formula & symmetry & functional & remark & result & expt. \\
\hline
rock-salt manganese(II) oxide & - & vdW-DF3-opt2 & - & local spin moment on Mn 4.00 μ_B & ordered moment = 4.7 μB (rock-salt, for Mn) \\
Ba$_2$GdInSe$_5$ & Cmc2$_1$ & r²SCAN & - & volume 31 A^3/atom & volume = 29.57 Å³/atom (153 K, diffraction) \\
Ba3Sr2Ti5O15 & C2/m & LAK & - & E$_{form}$ -3.4 eV per atom & - \\
TiAu$_2$ & I4/mmm & PBEsol & - & local spin moment on Ti 0.36 μ_B & - \\
layered perovskite lanthanum dititanate & P2$_1$ & LDA & - & high-frequency dielectric constant 5.79 & - \\
B1 sodium chloride & - & r2SCAN+rVV10 & without LO-TO splitting & maximum zone-center phonon frequency (no LO-TO splitting) 184 cm^-1 & NaCl (Fm-3m): highest zone-centre phonon = 164 cm⁻¹ (film, far-infrared transmission) \\
Sc$_2$Al & P6$_3$/mmc & r²SCAN & - & E$_{form}$ -0.4 eV per atom & - \\
manganese distannide (MnSn$_2$) & I4/mcm & revPBE+D3 & - & E$_{form}$ -0.1 eV per atom & formation enthalpy = -27.4 kJ/mol (tetragonal, 298 K) \\
hübnerite (manganese tungstate) & - & vdW-DF-cx & - & computed E$_g$ (direct) 1.31 eV & - \\
LaAu & Pnma & LAK & - & E$_{form}$ -0.9 eV per atom & - \\
1T-hafnium ditelluride & - & HSE06+D3 & - & computed band gap 0.0 eV & - \\
BaCuSeF & P4/nmm & r2SCANh & - & computed E$_g$ (direct) 2.44 eV & band gap = 3.0 eV (298 K, bulk sample, undoped) \\